DFT results

formula & space group & system & theory & remark & result & experimental value \\
\hline
Al2B3N2P3 & Cm, monoclinic & -1.5% uniaxial strain parallel to [010] & MACE-MPA-0 (machine-learned potential) & - & volume 12.3 Å³ per atom & - \\
As2F4GeMo & Amm2, orthorhombic & - & PBE+D3(BJ) & doubtful & volume 20.3 Å³ per atom & - \\
rhombohedral BaO3Ti & R3m, rhombohedral & -0.8% (10-10) biaxial strain & CHGNet 0.3.0+D3(BJ) (machine-learned potential) & - & energy relative to the unstrained cell 0.620 meV/atom; mean in-plane stress, positive in tension -0.778 GPa & - \\
Al5Au4Ga3 & P-43m, cubic & - & SCAN & - & density of states within about 0.4 eV of the Fermi level 0.306 states/eV per atom & - \\
CCoMgNi2 & P4/mmm, tetragonal & - & SevenNet-0 (machine-learned potential) & - & volume 11.0 Å³ per atom & - \\
NbSi4Ti2V & Pmmm, orthorhombic & +1.5% (001) biaxial strain & PBE & - & longest distance from Si to its first shell of neighbours 2.953 Å; strain normal to the (001) plane -1.482 % & - \\
AlN3Sc2 & Immm, orthorhombic & +0.5% (001) biaxial strain & HSE06 & - & computed band gap 1.60 eV & - \\
1T-TaSe2 & P-3m1 & -2.25% biaxial strain in the (0001) plane & r²SCAN+rVV10 & - & lowest optical phonon at the zone centre (negative if imaginary) 154.1 cm⁻¹ & - \\
Ge2HfO6Zr & Amm2, orthorhombic & - & SCAN & doubtful: it includes the strain energy of another functional's geometry & energy of formation -2.60 eV per atom & - \\
delafossite CuInO2 & - & - & HSE06 & - & computed band gap 1.52 eV & - \\
PbHgI4 & R-3m & - & LDA & - & mean electron mass 0.42 electron masses & - \\
Au & Im-3m & - & PBE & - & density of states within about 0.2 eV of the Fermi level 0.292 states/eV per atom; mean Fermi velocity 13.73 10⁵ m/s & - \\
Ge3N8Si3 & C2, monoclinic & ε_biax = -3% in the (100) plane, all other strains zero & PBEsol & doubtful & mean electron mass 0.64 electron masses & - \\
Co & Im-3m, cubic & - & r2SCAN & - & density of states within about 0.2 eV of the Fermi level 0.950 states/eV per atom; mean Fermi velocity 4.956 10⁵ m/s; spin polarisation near the Fermi level -71.77 %; largest spin moment on one atom 1.983 μB & Co (Im-3m): ordered moment 1.7 μB (film, for Co) \\
Cd2STe & P3m1, trigonal & +0.75% (0001) biaxial strain & SCAN & - & energy relative to the unstrained cell 0.607 meV/atom; mean in-plane stress, positive in tension 0.578 GPa & - \\
C5Hf4Ti & Immm, orthorhombic & -0.8% (100) biaxial strain & PBEsol & - & density of states within about 0.2 eV of the Fermi level 0.140 states/eV per atom; energy relative to the unstrained cell 2.995 meV/atom; mean in-plane stress, positive in tension -4.729 GPa & - \\
L12 FePd3 & Pm-3m, cubic & - & EAM (force field) & - & bulk modulus 197 GPa & bulk modulus 188 GPa (atomically ordered cubic (Cu3Au type), single crystal, high-pressure single-crystal neutron diffraction) \\
In4SSeTe2 & - & two-dimensional (2D) nanosheet & r²SCAN+rVV10 & doubtful & ionization potential 5.60 eV & - \\
alpha-N4Si3 & - & -1% (0001) biaxial strain & PBE+D3(BJ) & - & hole mass (harmonic mean over directions) 1.504 m_e & - \\
AgCo4PdSn2 & R3m, rhombohedral & - & PBEsol & - & density of states within about 0.2 eV of the Fermi level 1.344 states/eV per atom; spin polarisation near the Fermi level -71.07 %; largest spin moment on one atom 1.594 μB & - \\
Ba2HgO4Zn & P4/mmm, tetragonal & +2% (001) biaxial strain & HSEsol & - & computed band gap 1.09 eV & - \\
Li2CaGeO4 & I-42m & - & PW91 & - & volume 11.2 Å³ per atom & volume 10.89 Å³/atom (diffraction) \\
Al2O6SnZn & P-3m1, trigonal & -1% (0001) biaxial strain & SevenNet-l3i5+D3(BJ) (machine-learned potential) & - & energy relative to the unstrained cell 2.141 meV/atom; mean in-plane stress, positive in tension -3.129 GPa & - \\
O5TaV & P21/m, monoclinic & -0.5% uniaxial strain parallel to [100] & PBE & doubtful & mean electron mass 4.79 electron masses & - \\